Formula & Symmetry & Case & experiment & Functional & Remark & Result \\
\hline
lithium carbide LiC & Immm, No. 71 & (010) surface, 4.8 Å film & - & DFT-PBEsol & - & average nearest-neighbor distance 1.683 angstrom; height difference between the highest and lowest nuclei in the film 3.141 angstrom; smallest interatomic separation 1.259 angstrom \\
Sb2SeTe2 & R3m, No. 160 & - & Sb2SeTe2 (alloy, R-3m): band gap 0.38 eV (4.2 K, infrared transmission) & PBE+D4 & - & theoretical band gap E_g 0.18 eV \\
ordered Hf0.5Zr0.5O2(110) slab & I41/a, No. 88 & 7.1 Å film & - & HSE06@PBE & - & theoretical E_g (direct) 5.650 eV \\
Ga3As2Sb(100) slab & Imm2, No. 44 & 8.3 Å film & - & DFT-PBEsol & - & average nearest-neighbor distance 2.483 angstrom; height difference between the highest and lowest nuclei in the film 6.973 angstrom; smallest interatomic separation 2.442 angstrom \\
defect chalcopyrite CdAl2Te4 & I-4, No. 82 & Li substituting for Cd (Li_Cd), 1 in 5 & - & SevenNet-0 (machine-learned potential) & - & energy of substitution -0.73 eV \\
In2NAs & P3m1, No. 156 & - & - & PBEsol+D3(BJ) & - & mean density of states in a window of roughly ±0.2 eV centred on E_F 0.192 states/eV per atom; average Fermi velocity 3.865 10⁵ m/s \\
barium strontium ruthenium oxide BaSrRuO4 & I4mm, No. 107 & - & - & DFT-PBEsol & - & formation energy from the elements -2.16 eV per atom \\
ordered LiZnAs0.75P0.25 & P-43m, No. 215 & - & - & HSEsol & doubtful: it includes the strain energy of another functional's geometry & LiZnP–LiZnAs mixing energy (F-43m endmembers as reference) 2.335 meV atom⁻¹ \\